Calculated properties

* Cl₄O₅S₃ (P1, no. 1): HSE06 hybrid DFT theoretical band gap 3.93 eV
* BrNdO (P4/nmm, no. 129): DFT (PBE) (remark: 4f levels left out) theoretical band gap 4.61 eV
* scheelite-type BaMoO₄ (I4₁/a, no. 88): evGW0 theoretical band gap 6.97 eV [experiment: optical gap 4.43 eV (at an unstated temperature, by optical absorption, on a single crystal)]
* Br₄SSnTl₄ (Pm, no. 6): r2SCAN+rVV10 theoretical band gap 1.36 eV